Simulation summary

BaCu₄As₂ (Cmmm), under 5 GPa pressure; r2SCAN; V/N 17.3 Å³/atom [expt.: BaCu4As2 (R-3m) at ambient pressure: volume 18.09 Å³/atom (diffraction)]